First-principles data

compound; symmetry; system; theory; remark; mean atomic volume [Å³/atom]; experimental value
Zr3Co2Cu; P4/mmm; -0.5% biaxial strain in the (001) plane; r²SCAN; -; 16.2; -
bismuth iridate (Bi2Ir2O7); Fd-3m; ε_biax = +1.5% in the (111) plane; PET-OMAD-S (machine-learned potential); -; 12.6; -
YNiLi; Pmma; -; TM; -; 20.1; -
Ti4N3; I4/mmm; -; GGA-PBEsol; -; 10.6; -
Y4SeTe2; R-3m; -; SG4; -; 27.7; -
Ca2ZnO3; P-3m1; -; sX-LDA; -; 11.7; -
PbCdSTe; R3m; ε_biax = -1.5% in the (0001) plane; GGA-PBEsol; -; 25.8; -
W2MoSe6; P-6m2; ε_biax = +1.5% in the (0001) plane; GFN1-xTB (tight binding); doubtful: it relaxed to a cell whose proportions differ from the given one's by over 8%; 20.2; -
CaCoNi3O8; R-3m; -; HSE06; -; 11.4; -
CrRuFe2; P4/mmm; uniaxial [110] strain of +1.6%; BEEF-vdW; doubtful; 12.5; -
Mn3Fe3Co2Pt2; P4mm; -; PET-OMat-S (machine-learned potential); -; 12.7; -
W2CoAl3; R-3m; ε_biax = -3% in the (0001) plane; GGA-PBEsol; -; 12.9; -
Ta3WB4; P-1; -; MACE-MPA-0 (machine-learned potential); -; 11.1; -
FeGa4Al; I4/mcm; uniaxial [110] strain of +1%; GGA-PBEsol; -; 15.3; -
K2TeBr4I2; C2/m; ε_biax = -2% in the (010) plane; GGA-PBEsol; -; 35.4; -
Fe2As2TeSe; P-1; -; HSE06; -; 16.6; -
Ti2Co4GaAl; P4/mmm; -; r²SCAN; -; 12.3; -
PdIn; P6/mmm; -; GGA-PBEsol; -; 19.9; -
LiRuO3; P21/c; -; GGA-PBEsol; -; 14.6; -
Co4Pd; R-3m; -; MACE-MPA-0 (machine-learned potential); -; 12.0; -
Zr3PdSi3; C2/m; -; GGA-PBEsol; -; 16.9; -
Ag5Si; Amm2; uniaxial [100] strain of +1%; r²SCAN; -; 17.0; -
In4Al2P5As; P3m1; ε_biax = -1.6% in the (0001) plane; HSE06; -; 23.7; -
silver aluminum selenide (AgAlSe2); P-4m2; ε_biax = +3% in the (001) plane; HSE06; -; 25.3; unstrained AgAlSe2 (I-42d): volume 23.83 Å³/atom (diffraction)